Rb3Mn2Cl7 (I4/mmm): theory against experiment

### Lattice constant c
| source | value | notes |
|---|---|---|
| PBE | 26.36 Å | calculated |
| expt. | 26.14 Å | diffraction |
| expt. | 26.146 Å | diffraction |

### Volume
| source | value | notes |
|---|---|---|
| r2SCAN+U | 28.16 Å³/atom | calculated |
| r2SCAN+U+rVV10 | 27.46 Å³/atom | calculated |
| r2SCAN+rVV10 | 26.96 Å³/atom | calculated |
| PBE | 28.4 Å³/atom | calculated |
| expt. | 27.78 Å³/atom | diffraction |

### Néel temperature
| source | value | notes |
|---|---|---|
| r2SCAN+U fit to orders, Monte Carlo | 58 K | calculated |
| r2SCAN+U+rVV10 | 66 K | calculated |
| r2SCAN+U+rVV10 fit to orders, Monte Carlo | 66 K | calculated |
| expt. | 64.5 K | Sr3Ti2O7 type, three-dimensional ordering, approximate |

### Density
| source | value | notes |
|---|---|---|
| r2SCAN+U+rVV10 | 3.1 g/cm³ | calculated |
| r2SCAN+U | 3.02 g/cm³ | calculated |
| r2SCAN+rVV10 | 3.15 g/cm³ | calculated |
| PBE | 2.99 g/cm³ | calculated |
| expt. | 3.01 g/cm³ | Sr3Ti2O7 type, immersion |
| expt. | 3.04 g/cm³ | Sr3Ti2O7 type, pycnometry |
| expt. | 3.06 g/cm³ | Sr3Ti2O7 type, X-ray density |

### Lattice constant a
| source | value | notes |
|---|---|---|
| PBE | 5.097 Å | calculated |
| expt. | 5.089 Å | diffraction |
| expt. | 5.059 Å | Sr3Ti2O7 type, X-ray powder diffraction |
| expt. | 5.05 Å | diffraction |